Relaxed structures from a DFT study of vanadium (V, which isn't a vacancy) on Al's site in Al2O3 (R-3c)

They can include metastable forms and reference structures, such as a clean host or a free molecule. Learned potentials proposed many of the starting structures, and made any amorphous part.

A periodic cell (Al31O48V, charge +2), relaxed in DD-RSH-CAM with forces of up to 0.43 eV/Å left:
80
Lattice="-4.7595 -8.2436 0 -9.5189 0 0 -4.7595 -2.7479 -8.6638" pbc="T T T"
Al -9.565 -8.197 -8.467
Al -7.154 -4.188 -8.467
Al -11.831 -4.105 -8.467
Al -14.276 -8.245 -8.424
O -13.319 -9.63 -7.585
O -15.953 -8.378 -7.586
O -11.185 -8.374 -7.58
O -8.802 -6.765 -7.589
O -13.555 -6.723 -7.586
O -10.973 -5.482 -7.589
O -6.189 -5.502 -7.58
O -8.774 -4.242 -7.588
O -11.176 -2.611 -7.58
O -8.689 -9.673 -7.538
O -13.547 -4.126 -7.536
O -6.314 -2.688 -7.539
V -4.755 -2.748 -6.758
Al -7.159 -6.875 -6.74
Al -11.889 -6.85 -6.74
Al -9.502 -2.767 -6.74
Al -9.517 -5.497 -6.254
Al -16.581 -9.603 -6.224
Al -11.946 -9.563 -6.223
Al -14.3 -5.568 -6.223
O -10.258 -9.753 -5.417
O -14.972 -9.734 -5.409
O -7.871 -8.151 -5.432
O -12.64 -8.106 -5.41
O -15.216 -6.898 -5.409
O -10.446 -6.872 -5.421
O -12.637 -5.598 -5.431
O -7.861 -5.617 -5.421
O -10.243 -4.005 -5.422
O -5.462 -4.012 -5.42
O -12.831 -2.728 -5.421
O -8.043 -2.746 -5.432
Al -9.504 -8.223 -4.564
Al -11.883 -4.145 -4.563
Al -7.162 -4.124 -4.564
Al -14.276 -8.245 -4.544
Al -11.898 -6.875 -4.088
Al -7.132 -6.87 -4.088
Al -9.52 -2.745 -4.087
Al -4.759 -2.749 -4.021
O -10.963 -8.248 -3.261
O -8.778 -6.988 -3.252
O -11.177 -5.389 -3.251
O -6.411 -5.373 -3.261
O -8.594 -4.112 -3.251
O -11.176 -2.868 -3.261
O -6.211 -8.247 -3.242
O -13.55 -6.984 -3.241
O -3.835 -4.127 -3.247
O -6.412 -2.859 -3.245
O -8.788 -1.258 -3.241
O -4.024 -1.261 -3.246
Al -9.516 -5.497 -2.428
Al -4.767 -5.504 -2.424
Al -7.138 -1.363 -2.423
Al -2.366 -1.381 -2.423
Al -14.276 -8.245 -1.92
Al -9.497 -8.249 -1.93
Al -11.909 -4.139 -1.93
Al -7.144 -4.104 -1.93
O -7.838 -8.364 -1.061
O -12.618 -8.345 -1.066
O -10.213 -6.762 -1.092
O -5.501 -6.761 -1.067
O -12.837 -5.518 -1.061
O -8.074 -5.469 -1.091
O -10.262 -4.264 -1.091
O -5.493 -4.232 -1.092
O -7.875 -2.612 -1.061
O -3.106 -2.648 -1.092
O -10.431 -1.387 -1.066
O -5.672 -1.371 -1.092
Al -11.836 -6.865 -0.296
Al -7.171 -6.824 -0.294
Al -9.542 -2.804 -0.295
Al -4.757 -2.749 -0.244

A periodic cell (Al31O48V, charge +1, net moment 1 μB), relaxed in DD-RSH-CAM with forces of up to 0.14 eV/Å left:
80
Lattice="-4.7595 -8.2436 0 -9.5189 0 0 -4.7595 -2.7479 -8.6638" pbc="T T T"
Al -11.848 -4.113 -8.464
Al -14.274 -8.246 -8.428
Al -9.538 -8.224 -8.447
Al -7.151 -4.144 -8.442
O -13.352 -9.619 -7.584
O -8.604 -9.598 -7.579
O -15.93 -8.355 -7.586
O -11.177 -8.36 -7.581
O -8.797 -6.755 -7.588
O -13.554 -6.735 -7.585
O -10.977 -5.488 -7.588
O -6.199 -5.495 -7.578
O -13.544 -4.186 -7.576
O -8.79 -4.239 -7.588
O -11.174 -2.624 -7.585
O -6.419 -2.638 -7.597
Al -11.892 -6.862 -6.744
Al -7.154 -6.87 -6.743
Al -9.514 -2.758 -6.742
V -4.732 -2.773 -6.734
Al -16.616 -9.594 -6.257
Al -11.931 -9.6 -6.262
Al -9.52 -5.497 -6.26
Al -14.298 -5.557 -6.231
O -10.251 -9.755 -5.421
O -14.993 -9.736 -5.415
O -12.632 -8.125 -5.419
O -7.87 -8.137 -5.423
O -15.213 -6.893 -5.41
O -10.447 -6.874 -5.421
O -12.635 -5.604 -5.428
O -7.867 -5.617 -5.42
O -10.248 -4.009 -5.42
O -5.485 -4.033 -5.399
O -12.81 -2.729 -5.411
O -8.059 -2.749 -5.422
Al -14.276 -8.252 -4.56
Al -9.511 -8.232 -4.568
Al -11.886 -4.139 -4.564
Al -7.161 -4.13 -4.566
Al -11.899 -6.876 -4.095
Al -7.137 -6.874 -4.089
Al -9.521 -2.749 -4.093
Al -4.763 -2.758 -4.035
O -10.97 -8.252 -3.262
O -13.55 -6.988 -3.252
O -8.788 -6.988 -3.253
O -11.174 -5.388 -3.256
O -6.414 -5.382 -3.253
O -8.596 -4.121 -3.251
O -11.173 -2.867 -3.254
O -4.031 -1.264 -3.254
O -6.212 -8.25 -3.248
O -3.834 -4.128 -3.25
O -6.415 -2.865 -3.247
O -8.791 -1.261 -3.249
Al -9.519 -5.501 -2.417
Al -4.762 -5.507 -2.414
Al -7.142 -1.373 -2.421
Al -2.374 -1.377 -2.413
Al -14.279 -8.247 -1.926
Al -9.512 -8.246 -1.932
Al -11.904 -4.13 -1.93
Al -7.142 -4.122 -1.925
O -12.621 -8.355 -1.08
O -7.862 -8.365 -1.086
O -10.238 -6.761 -1.092
O -5.488 -6.76 -1.084
O -12.827 -5.501 -1.084
O -8.068 -5.492 -1.084
O -10.253 -4.252 -1.092
O -5.489 -4.237 -1.088
O -7.872 -2.627 -1.075
O -3.105 -2.641 -1.087
O -10.436 -1.382 -1.077
O -5.677 -1.378 -1.093
Al -11.877 -6.861 -0.266
Al -7.146 -6.865 -0.261
Al -9.535 -2.782 -0.276
Al -4.755 -2.753 -0.244

A periodic cell (Al31O48V, net moment 2 μB), relaxed in DD-RSH-CAM:
80
Lattice="-4.7595 -8.2436 0 -9.5189 0 0 -4.7595 -2.7479 -8.6638" pbc="T T T"
Al -14.276 -8.245 -8.423
Al -9.519 -8.223 -8.436
Al -11.876 -4.131 -8.437
Al -7.154 -4.136 -8.436
O -13.37 -9.611 -7.579
O -8.545 -9.543 -7.612
O -11.167 -8.361 -7.579
O -15.911 -8.344 -7.579
O -13.546 -6.777 -7.579
O -8.786 -6.746 -7.585
O -10.965 -5.505 -7.586
O -6.209 -5.494 -7.579
O -13.505 -4.315 -7.612
O -8.798 -4.238 -7.585
O -11.173 -2.632 -7.579
O -6.498 -2.632 -7.612
V -4.757 -2.75 -6.758
Al -11.893 -6.872 -6.74
Al -7.137 -6.868 -6.74
Al -9.519 -2.751 -6.74
Al -16.638 -9.604 -6.258
Al -11.918 -9.61 -6.258
Al -14.272 -5.52 -6.258
Al -9.517 -5.497 -6.26
O -14.997 -9.733 -5.412
O -10.274 -9.712 -5.381
O -12.629 -8.128 -5.412
O -7.865 -8.13 -5.414
O -15.203 -6.877 -5.411
O -10.442 -6.87 -5.415
O -12.621 -5.614 -5.414
O -7.865 -5.614 -5.416
O -10.244 -4.011 -5.416
O -5.489 -4.047 -5.382
O -8.064 -2.75 -5.414
O -12.788 -2.734 -5.382
Al -14.276 -8.245 -4.569
Al -9.517 -8.236 -4.567
Al -11.888 -4.128 -4.567
Al -7.145 -4.129 -4.567
Al -11.897 -6.871 -4.092
Al -7.136 -6.871 -4.092
Al -9.516 -2.749 -4.092
Al -4.757 -2.749 -4.069
O -8.791 -6.982 -3.253
O -11.167 -5.38 -3.254
O -8.592 -4.126 -3.254
O -10.976 -8.24 -3.24
O -6.211 -8.245 -3.249
O -13.548 -6.984 -3.249
O -6.412 -5.388 -3.24
O -3.829 -4.12 -3.246
O -11.162 -2.861 -3.24
O -6.408 -2.867 -3.246
O -8.79 -1.259 -3.25
O -4.033 -1.258 -3.246
Al -9.517 -5.497 -2.408
Al -4.752 -5.499 -2.409
Al -7.141 -1.379 -2.409
Al -2.379 -1.371 -2.409
Al -14.276 -8.245 -1.926
Al -9.522 -8.244 -1.929
Al -11.892 -4.119 -1.929
Al -7.135 -4.128 -1.929
O -12.626 -8.361 -1.078
O -7.875 -8.361 -1.099
O -10.246 -6.756 -1.086
O -5.484 -6.761 -1.078
O -12.817 -5.487 -1.1
O -8.063 -5.5 -1.086
O -10.241 -4.239 -1.086
O -5.482 -4.238 -1.084
O -7.859 -2.646 -1.1
O -3.107 -2.635 -1.085
O -10.44 -1.373 -1.078
O -5.682 -1.378 -1.085
Al -11.893 -6.858 -0.247
Al -7.15 -6.875 -0.247
Al -9.506 -2.759 -0.247
Al -4.757 -2.75 -0.239

A periodic cell (Al31O48V, charge -1, net moment 3 μB), relaxed in DD-RSH-CAM with forces of up to 0.20 eV/Å left:
80
Lattice="-4.7595 -8.2436 0 -9.5189 0 0 -4.7595 -2.7479 -8.6638" pbc="T T T"
Al -14.277 -8.244 -8.423
Al -9.507 -8.234 -8.427
Al -11.893 -4.137 -8.427
Al -7.151 -4.118 -8.427
O -13.395 -9.598 -7.58
O -8.493 -9.489 -7.634
O -11.162 -8.355 -7.58
O -15.889 -8.33 -7.579
O -13.545 -6.804 -7.58
O -8.781 -6.738 -7.587
O -10.96 -5.512 -7.587
O -6.217 -5.491 -7.582
O -13.485 -4.387 -7.633
O -8.807 -4.238 -7.586
O -11.171 -2.64 -7.581
O -6.571 -2.614 -7.633
Al -11.902 -6.877 -6.742
Al -7.128 -6.873 -6.742
Al -9.519 -2.741 -6.742
V -4.757 -2.749 -6.748
Al -16.666 -9.614 -6.267
Al -11.897 -9.63 -6.268
Al -14.267 -5.492 -6.268
Al -9.517 -5.498 -6.264
O -15.001 -9.734 -5.412
O -12.626 -8.13 -5.412
O -7.866 -8.123 -5.41
O -15.202 -6.875 -5.411
O -10.442 -6.867 -5.415
O -12.615 -5.616 -5.41
O -7.868 -5.615 -5.415
O -10.24 -4.013 -5.416
O -8.069 -2.756 -5.409
O -10.304 -9.682 -5.337
O -5.499 -4.088 -5.338
O -12.747 -2.724 -5.337
Al -14.276 -8.246 -4.578
Al -9.524 -8.239 -4.565
Al -11.886 -4.121 -4.565
Al -7.138 -4.134 -4.565
Al -11.9 -6.868 -4.096
Al -7.138 -6.874 -4.096
Al -9.514 -2.747 -4.096
Al -4.758 -2.748 -4.121
O -6.21 -8.245 -3.251
O -13.55 -6.985 -3.25
O -8.797 -6.978 -3.257
O -11.16 -5.377 -3.258
O -8.592 -4.132 -3.258
O -8.79 -1.258 -3.251
O -10.984 -8.226 -3.224
O -6.419 -5.402 -3.223
O -3.823 -4.116 -3.244
O -11.146 -2.86 -3.222
O -6.408 -2.873 -3.242
O -4.039 -1.256 -3.243
Al -9.516 -5.496 -2.403
Al -4.746 -5.493 -2.411
Al -7.138 -1.386 -2.41
Al -2.386 -1.367 -2.41
Al -14.277 -8.245 -1.916
Al -9.532 -8.247 -1.933
Al -11.891 -4.111 -1.933
Al -7.129 -4.136 -1.933
O -12.625 -8.365 -1.079
O -7.888 -8.359 -1.122
O -10.252 -6.755 -1.09
O -5.48 -6.758 -1.08
O -12.809 -5.478 -1.122
O -8.061 -5.507 -1.089
O -10.236 -4.233 -1.089
O -5.478 -4.241 -1.082
O -7.853 -2.658 -1.123
O -3.106 -2.63 -1.082
O -10.444 -1.373 -1.078
O -5.687 -1.381 -1.081
Al -7.155 -6.889 -0.239
Al -11.901 -6.847 -0.239
Al -9.491 -2.757 -0.239
Al -4.756 -2.75 -0.238

A periodic cell (Al31O48V, charge -2), relaxed in DD-RSH-CAM:
80
Lattice="-4.7595 -8.2436 0 -9.5189 0 0 -4.7595 -2.7479 -8.6638" pbc="T T T"
Al -14.278 -8.243 -8.43
Al -9.514 -8.247 -8.431
Al -11.905 -4.124 -8.431
Al -7.137 -4.114 -8.427
O -8.467 -9.456 -7.672
O -13.476 -4.423 -7.665
O -6.609 -2.603 -7.664
O -13.406 -9.593 -7.594
O -15.882 -8.321 -7.596
O -11.169 -8.343 -7.595
O -13.546 -6.812 -7.594
O -8.784 -6.736 -7.599
O -10.962 -5.509 -7.597
O -6.224 -5.501 -7.594
O -8.807 -4.236 -7.595
O -11.164 -2.638 -7.595
Al -11.914 -6.874 -6.75
Al -7.126 -6.882 -6.751
Al -9.519 -2.731 -6.75
V -4.759 -2.749 -6.66
Al -16.709 -9.643 -6.286
Al -11.858 -9.643 -6.289
Al -9.518 -5.496 -6.277
Al -14.277 -5.445 -6.287
O -14.998 -9.732 -5.426
O -12.633 -8.128 -5.424
O -7.871 -8.125 -5.421
O -15.205 -6.878 -5.425
O -10.445 -6.854 -5.42
O -12.618 -5.615 -5.42
O -7.88 -5.622 -5.42
O -10.233 -4.016 -5.421
O -8.07 -2.756 -5.421
O -10.351 -9.621 -5.291
O -5.534 -4.159 -5.285
O -12.671 -2.715 -5.283
Al -14.28 -8.245 -4.596
Al -9.528 -8.227 -4.566
Al -11.877 -4.129 -4.566
Al -7.154 -4.139 -4.566
Al -4.759 -2.75 -4.206
Al -11.907 -6.871 -4.111
Al -7.134 -6.877 -4.111
Al -9.514 -2.741 -4.111
O -6.213 -8.249 -3.261
O -13.554 -6.982 -3.262
O -8.797 -6.974 -3.27
O -11.158 -5.379 -3.271
O -8.598 -4.133 -3.269
O -3.823 -4.115 -3.255
O -6.411 -2.875 -3.254
O -8.788 -1.256 -3.262
O -4.045 -1.25 -3.253
O -10.993 -8.208 -3.214
O -6.433 -5.416 -3.212
O -11.127 -2.862 -3.21
Al -9.517 -5.496 -2.411
Al -4.745 -5.485 -2.424
Al -7.136 -1.389 -2.423
Al -2.395 -1.369 -2.421
Al -14.278 -8.244 -1.91
Al -9.536 -8.249 -1.947
Al -11.894 -4.101 -1.948
Al -7.124 -4.136 -1.947
O -12.804 -5.47 -1.151
O -12.623 -8.366 -1.095
O -7.895 -8.354 -1.144
O -10.252 -6.752 -1.104
O -5.482 -6.751 -1.095
O -8.065 -5.505 -1.101
O -10.237 -4.235 -1.102
O -5.478 -4.238 -1.09
O -7.854 -2.663 -1.146
O -3.112 -2.628 -1.093
O -10.45 -1.373 -1.091
O -5.687 -1.379 -1.09
Al -11.905 -6.839 -0.253
Al -9.489 -2.757 -0.25
Al -7.159 -6.89 -0.25
Al -4.758 -2.747 -0.246

A periodic cell (Al31O48V, charge -2, net moment 4 μB), relaxed in DD-RSH-CAM with forces of up to 0.13 eV/Å left:
80
Lattice="-4.7595 -8.2436 0 -9.5189 0 0 -4.7595 -2.7479 -8.6638" pbc="T T T"
Al -14.276 -8.245 -8.424
Al -9.509 -8.231 -8.427
Al -11.888 -4.136 -8.426
Al -7.152 -4.123 -8.427
O -13.393 -9.6 -7.581
O -8.485 -9.48 -7.637
O -11.162 -8.361 -7.581
O -15.892 -8.33 -7.582
O -13.544 -6.802 -7.582
O -8.781 -6.737 -7.585
O -10.96 -5.513 -7.585
O -6.213 -5.489 -7.581
O -13.482 -4.399 -7.637
O -8.809 -4.238 -7.584
O -11.174 -2.638 -7.582
O -6.581 -2.611 -7.636
V -4.755 -2.75 -6.751
Al -11.901 -6.881 -6.744
Al -7.126 -6.87 -6.744
Al -9.523 -2.74 -6.743
Al -16.665 -9.615 -6.265
Al -11.896 -9.628 -6.264
Al -14.267 -5.491 -6.264
Al -9.516 -5.497 -6.26
O -14.999 -9.733 -5.411
O -12.628 -8.13 -5.411
O -7.865 -8.12 -5.412
O -15.201 -6.875 -5.411
O -10.442 -6.867 -5.414
O -12.612 -5.618 -5.412
O -7.867 -5.615 -5.414
O -10.239 -4.012 -5.414
O -8.071 -2.756 -5.411
O -10.305 -9.684 -5.333
O -5.498 -4.088 -5.333
O -12.747 -2.723 -5.335
Al -14.276 -8.245 -4.575
Al -9.523 -8.238 -4.566
Al -11.887 -4.121 -4.566
Al -7.14 -4.132 -4.566
Al -11.899 -6.871 -4.092
Al -7.135 -6.874 -4.092
Al -9.516 -2.747 -4.093
Al -4.758 -2.75 -4.115
O -8.796 -6.981 -3.259
O -11.164 -5.378 -3.258
O -8.591 -4.131 -3.259
O -10.983 -8.229 -3.225
O -6.212 -8.246 -3.249
O -13.549 -6.984 -3.249
O -6.419 -5.399 -3.225
O -3.823 -4.12 -3.244
O -11.149 -2.861 -3.225
O -6.411 -2.872 -3.243
O -8.789 -1.259 -3.249
O -4.038 -1.254 -3.243
Al -9.517 -5.497 -2.411
Al -4.748 -5.494 -2.41
Al -7.139 -1.386 -2.41
Al -2.386 -1.369 -2.41
Al -14.276 -8.245 -1.913
Al -9.531 -8.246 -1.931
Al -11.891 -4.11 -1.932
Al -7.128 -4.134 -1.931
O -12.624 -8.365 -1.075
O -7.887 -8.359 -1.12
O -10.247 -6.752 -1.091
O -5.48 -6.757 -1.075
O -12.809 -5.478 -1.12
O -8.065 -5.502 -1.09
O -10.237 -4.239 -1.092
O -5.479 -4.239 -1.083
O -7.854 -2.656 -1.119
O -3.107 -2.632 -1.083
O -10.445 -1.373 -1.076
O -5.685 -1.379 -1.083
Al -7.159 -6.884 -0.247
Al -11.896 -6.846 -0.247
Al -9.495 -2.762 -0.247
Al -4.757 -2.749 -0.242
